{"formula": "MoN", "sg": "P6_3/mmc, hexagonal", "xc": "PET-OMat-S (machine-learned potential)", "cell volume per atom [Å³/atom]": 10.1, "measured": "MoN (P63mc): volume 10.01 Å³/atom (diffraction)"}
{"formula": "Ba2LuPO6", "sg": "Fm-3m", "xc": "HISS+SOC", "frequency of the lowest Γ-point optical mode (negative values denote imaginary frequencies) [1/cm]": 144.4}
{"formula": "AlSc2N3", "sg": "Immm, orthorhombic", "case": "uniaxial strain ε = +2.4% along [010]", "xc": "GGA-PBEsol", "strain energy per atom [meV atom⁻¹]": 5.196, "uniaxial stress (tension positive) [GPa]": 6.666}
{"formula": "paramontroseite VO2", "sg": "Pnma, orthorhombic", "case": "(001) plane strained biaxially by +2%", "xc": "GGA-PBEsol", "remark": "without LO-TO splitting", "highest optical phonon frequency at Γ [1/cm]": 635, "measured": "unstrained VO2 (low-temperature phase, P21/c): highest zone-centre phonon 710 cm⁻¹ (infrared-active, E perpendicular to a_m, infrared spectroscopy)"}
{"formula": "CdRbCl3", "sg": "P6_3/mmc, hexagonal", "case": "(10-10) plane strained biaxially by +1.5%", "xc": "ωB97X", "calculated band gap [eV]": 9.60}
{"formula": "TiSiO4", "sg": "C222_1, orthorhombic", "xc": "WC", "remark": "doubtful", "hole effective mass mh* harmonically averaged over directions [mₑ]": 1.619}
{"formula": "Cs2K2BeSb2", "sg": "R-3m", "xc": "r2SCAN meta-GGA", "ρ_calc [g/cc]": 3.053, "nearest-neighbor distance averaged over all atoms [Å]": 3.129, "lattice parameter a [Å]": 6.097, "length of lattice vector c [Å]": 30.24, "d_avg (Sb site to first-shell neighbours) [Å]": 2.274}
{"formula": "Nb4TaTiN6", "sg": "P-6m2, hexagonal", "xc": "GGA-PBEsol", "frequency of the lowest Γ-point optical mode (negative values denote imaginary frequencies) [1/cm]": 84.36, "ρph(300 K) in the ab plane [micro-ohm cm]": 21.91, "phonon-limited resistivity along the c axis at 300 K [micro-ohm cm]": 27.35, "λ": 0.222, "300 K electron mean free path [nm]": 10.49}
{"formula": "GaInScN3", "sg": "P3m1, trigonal", "xc": "GGA-PBEsol", "electron band mass [mₑ]": 0.36}
{"formula": "half-Heusler SnIrTa", "xc": "PET-OMAD-S (machine-learned potential)", "remark": "without LO-TO splitting", "highest optical phonon frequency at Γ [1/cm]": 194}
{"formula": "Ga2Sr2O5", "sg": "C2/m, monoclinic", "xc": "r2SCAN meta-GGA", "cell volume per atom [Å³/atom]": 13.5}
{"formula": "Cs2TlTaSe4", "sg": "I-42m", "xc": "TM", "calculated lowest direct bandgap [eV]": 2.531}
{"formula": "Al2B3N5", "sg": "Imm2, orthorhombic", "xc": "r2SCAN meta-GGA", "cell volume per atom [Å³/atom]": 7.6}
{"formula": "TiVS3Se", "sg": "P3m1, trigonal", "xc": "rVV10", "cell volume per atom [Å³/atom]": 19.5}
{"formula": "orthorhombic ZnGeN2", "sg": "Pna2_1, orthorhombic", "case": "(001) plane strained biaxially by +0.75%", "xc": "GGA-PBEsol", "frequency of the lowest Γ-point optical mode (negative values denote imaginary frequencies) [1/cm]": 126.5, "mean clamped-ion dielectric constant": 6.104, "isotropically averaged refractive index n(λ → ∞)": 2.471, "measured": "ZnGeN2 (Pna21): refractive index 2.34 (film, at 632.8 nm, in the basal plane, TM guided mode, assumed to be n_y)"}
{"formula": "LiAg3TiSe4", "sg": "P-43m", "xc": "PBEsol+U", "static dielectric constant ε0": 12.7}